Computed values

Crystal & Symmetry & Case & Method & Result & experimental value \\
\hline
ZrSn3S7Te & P3m1 & -0.8% uniaxial strain along [1-100] & r2SCAN+rVV10 & lattice parameter a 3.692 Å; c-axis lattice parameter 24.36 Å; D$_{calc}$ 4.591 g cm⁻³; average nearest-neighbor distance 2.599 Å; smallest first-neighbour distance of tin 2.572 Å; longest Sn–X distance (X = first-shell neighbor) 2.595 Å & - \\
SnGeSi4 & Cm & - & MS1 & reciprocal of the direction-averaged inverse hole effective mass 0.205 m0 & - \\
Sc2FeGa4Sn2 & I4/mmm & -0.75% biaxial strain in the (001) plane & PBEsol+DMFT & largest screened d-shell local moment in the paramagnetic phase 0.170 μB; largest unscreened (instantaneous) d-shell local moment 1.714 μB; mass enhancement factor 1.153 & - \\
Pb$_2$Ca$_2$Sb$_2$Se & I4/mmm & - & HSE & computed minimum vertical band gap 1.061 eV; reciprocal of the direction-averaged inverse hole effective mass 0.162 m0 & - \\
SrTa$_2$As$_2$O$_{11}$ & Cm & - & PET-MAD-S 1.6 (machine-learned potential) & lowest Γ-point phonon frequency excluding acoustic modes (imaginary reported as negative) -78.16 cm^-1 & - \\
U3Sb4 & I-43d & +0.8% biaxial strain in the (111) plane & GGA-PBEsol & volume 25.9 Å³/atom & unstrained U3Sb4 (I-43d): volume 27.02 Å³/atom (diffraction) \\
Cd$_5$ZnS$_2$Te$_4$ & Cm & +3% biaxial strain in the (001) plane & PET-OMat-S (machine-learned potential) & volume 32.7 Å³/atom & - \\
FeCo$_5$Li$_2$ & I4/mmm & -0.8% uniaxial strain along [100] & r²SCAN & electronic DOS in a window of about ±0.2 eV centered on the Fermi energy 0.786 states/eV per atom; spin polarization P close to the Fermi level -70.50 %; maximum local spin moment 2.737 μB & - \\
MoMnFeZn & F$\bar{4}$3m & - & GGA-PBEsol & elastic-constant Debye temperature T$_D$ 464.2 K & - \\
AuLa3N3 & No. 123 & - & r²SCAN & lattice parameter a 3.767 Å; c-axis lattice parameter 9.108 Å; D$_{calc}$ 8.424 g cm⁻³; average nearest-neighbor distance 2.343 Å; smallest first-neighbour distance of nitrogen 2.093 Å; longest N–X distance (X = first-shell neighbor) 2.664 Å & - \\
Hf$_2$TaCo$_9$ & R$\bar{3}$m & +1.5% biaxial strain in the (0001) plane & PET-OMAD-S (machine-learned potential) & volume 12.4 Å³/atom & - \\
perovskite MgGeO3 & Pnma & - & SG4 & computed bandgap energy 3.13 eV & MgGeO3 (Pbca): optical gap 5.68 eV (polycrystal, 295 K, diffuse reflectance) \\
MnCo$_2$Tl$_3$ & P4/mmm & - & MACE-MPA-0 (machine-learned potential) & volume 17.7 Å³/atom & - \\
AgCu$_4$ & P4$_2$/m & - & GGA-PBEsol & volume 12.5 Å³/atom & - \\
CoAl$_2$SO$_8$ & Cmmm & - & DFT-LDA & total magnetic moment per atom 0.08 μ_B/atom & - \\
Na$_3$Cu$_3$P$_2$S$_8$ & P1 & - & PBEsol+D3 & effective mass of electrons 0.31 m0 & - \\